First-principles data

Crystal, Symmetry, System, Theory, Result, lab value
4H-SiC, "P63mc, hexagonal", shear strain of +3.6% between the [1-100] and [0001] directions, DD-r2SCANH, calculated band gap 3.25 eV, "unstrained SiC (4H polytype, P63mc): band gap 3.26 eV"
HfZrGe2O8, "P-42m, tetragonal", -, PBEsol, energy of formation -2.45 eV per atom, -